Cd$_{3}$SeTe$_{2}$ in No. 8 | DFT (PBE) | a: 7.925 Å | lattice constant b: 13.76 Å | lattice constant c: 4.584 Å
CuHf$_{2}$Sb$_{3}$ in No. 115, neutral Sb vacancy defect (5-fold site), supercell size: 24 atoms | DFT (PBE) | average nearest-neighbor outward relaxation at the defect site: 0.080 Å | maximum change in position of a host atom: 0.160 Å
HfZrTi$_{2}$O$_{8}$ in No. 47 | DFT-LDA (remark: doubtful: it includes the strain energy of another functional's geometry) | mixing enthalpy with respect to Pmmm HfTiO$_{4}$ and Pmmm ZrTiO$_{4}$: -0.337 meV atom⁻¹
LuScSbBi(11-20) surface in No. 160, d$_{slab}$ = 6.4 Å | DFT (PBE) | surface energy σ: 1.03 J m-2
ferroelectric orthorhombic HfO$_{2}$ | HSEsol | computed minimum direct band gap: 6.190 eV [expt.: HfO2 (phase not stated): smallest direct gap 5.9 eV]
PtPdSe$_{2}$S$_{2}$ in No. 14 | DFT (PBEsol) (remark: without LO-TO splitting) | highest optical phonon frequency at Γ: 415 1/cm
6H-SiC in No. 186, N incorporated on the C sublattice (site 2 of 3), doped with 4.17% nitrogen | PBE+D3(BJ) (remark: doubtful) | cell spin magnetic moment: 0.131 μB | largest local magnetic moment (spin contribution): 0.007 μB
PtPb, film, in (10-10) orientation,, thickness of about 11 Å, with substitution of the outermost Pb by Sb | DFT (PBE) (remark: doubtful: the k-mesh, or the interpolation on it, may be too coarse) | near-Fermi-level density of states (DOS, window half-width ≈ 0.2 eV): 0.525 states/eV per atom
Al3InBP5 in Cm | r2SCAN meta-GGA | In–neighbour distance averaged over the 4 closest atoms: 2.515 Å | Al–neighbour distance averaged over the 4 closest atoms: 2.359 Å
CuSnO$_{2}$ in No. 99, two-dimensional crystal, 3-layer-thick film | rev-vdW-DF2 | avg. NN distance r$_{NN}$: 2.021 Å | thickness d from the bottommost to the topmost atom: 10.53 Å | mean spacing of neighbouring layers: 4.483 Å
RhO$_{2}$ in No. 136, neutral O interstitial, supercell size: 24 atoms | AM05 | near-Fermi-level density of states (DOS, window half-width ≈ 0.4 eV): 0.545 states/eV per atom
Cu2Sb-type MnAlGe(100) surface in No. 129, d$_{slab}$ = 9.6 Å | rVV10 (remark: doubtful: it includes the strain energy of another functional's geometry) | surface energy σ: 1.47 J m-2
bcc Fe in Im-3m, Co substituting for Fe, 1 in 32 | r2SCAN meta-GGA | near-Fermi-level density of states (DOS, window half-width ≈ 0.4 eV): 0.675 states/eV per atom | spin polarization near E$_{F}$: -55.31 % | cell spin magnetic moment: 82.91 μB | largest local magnetic moment (spin contribution): 2.793 μB
InAlN$_{2}$ in No. 156, Zn incorporated on the In sublattice (site 2 of 3), doped with 11.1% zinc | HSE06 hybrid DFT | computed maximum bandgap in the neighbourhood of the Fermi energy: 1.447 eV | computed HOMO-LUMO energy gap ΔE$_{HL}$: 0.000 eV [expt.: Al0.5In0.5N (alloy, wurtzite, P63mc): optical gap 2.56 eV (film, sputtered on sapphire, degenerate n-type 10^20-10^21 cm-3, Burstein-Moss shifted)]
LaMnAs(100) surface in No. 129, d$_{slab}$ = 4.0 Å | r2SCAN+rVV10 | magnetic moment per atom: 0.33 μB per atom
Mo$_{4}$S$_{3}$Te$_{5}$ in No. 8, As incorporated on the S sublattice (site 3 of 3), doped with 8.33% arsenic | r2SCAN+rVV10 | a: 27.93 Å | lattice constant b: 3.411 Å | lattice constant c: 5.891 Å | ⟨d$_{NN}$⟩ (dopant site, 3-fold coordination): 2.550 Å | relative change in mean atomic volume: -0.477 %
Al$_{2}$InGaSe$_{4}$, neutral Al vacancy defect (next to 1 In and 3 Se) in a sheet, supercell size: 32 atoms | DFT (PBE) | thickness d from the bottommost to the topmost atom: 5.203 Å | average nearest-neighbor outward relaxation at the defect site: -0.546 Å | maximum change in position of a host atom: 1.207 Å
Cs$_{2}$AgTaS$_{4}$ in No. 70 | MACE-MPA-0 (machine-learned potential) | average volume per atom: 34.5 Å^3/atom [expt.: volume 32.40 Å³/atom (diffraction)]
MnFeCo$_{2}$(110) surface in No. 99, d$_{slab}$ = 6.9 Å | DFT (PBEsol) (remark: doubtful) | near-Fermi-level density of states (DOS, window half-width ≈ 0.2 eV): 1.474 states/eV per atom | spin polarization near E$_{F}$: -35.58 % | largest local magnetic moment (spin contribution): 3.123 μB
AgFeAs(001) surface in No. 129, d$_{slab}$ = 6.1 Å | DFT (PBE) (remark: doubtful) | near-Fermi-level density of states (DOS, window half-width ≈ 0.2 eV): 0.573 states/eV per atom
Ag$_{2}$S in No. 224 | HSEsol | computed band gap: 2.53 eV [expt.: Ag2S (P21/c): band gap 1.1 eV]
In$_{2}$CO in No. 156, neutral C vacancy defect, supercell size: 36 atoms | DFT (PBE) | average nearest-neighbor outward relaxation at the defect site: 0.059 Å | maximum change in position of a host atom: 0.272 Å
zinc-blende GaP in F-43m, (110) surface, 9.7 Å film | DFT (PBE) | ionisation energy: 5.33 eV [expt.: ionisation energy 6.01 eV ((110) face)]
Li$_{2}$LuBiS$_{4}$ in No. 12 | DFT (PBEsol) | average volume per atom: 19.9 Å^3/atom
Mg3Sn in P63/mmc, neutral Sn-on-Mg antisite, 24-atom cell, Sn-rich | r2SCAN meta-GGA | E$_{form}$: 0.09 eV
rhombohedral Bi(10-11) surface, d$_{slab}$ = 7.5 Å | DFT (PBE) | electron work function: 4.28 eV [expt.: Bi (rhombohedral, R-3m): work function 4.34 eV]
In3NP2 in P3m1, (11-20) surface, 5.9 Å film | r2SCAN meta-GGA | surface energy σ: 0.68 J m-2
HfTiSnSiO$_{8}$ in No. 119 | SevenNet-0+D3(BJ) (machine-learned potential) | maximum phonon frequency at Γ (simulation cell): 962.8 1/cm
PdSe in No. 164 | DFT (PBEsol) | near-Fermi-level density of states (DOS, window half-width ≈ 0.4 eV): 0.526 states/eV per atom
HgZnSe$_{2}$(11-20) surface in No. 160, d$_{slab}$ = 6.2 Å | DFT-LDA | surface energy σ: 0.39 J m-2
Au$_{3}$AsS$_{3}$ in No. 161, Pb incorporated on the As sublattice, site fraction 1/4 | PW91 (remark: doubtful: it includes the strain energy of another functional's geometry) | substitution energy: -0.06 eV
Ba2CdAs2 in Cmc21, (100) surface, 9.1 Å film | r2SCAN meta-GGA | ionisation energy: 3.43 eV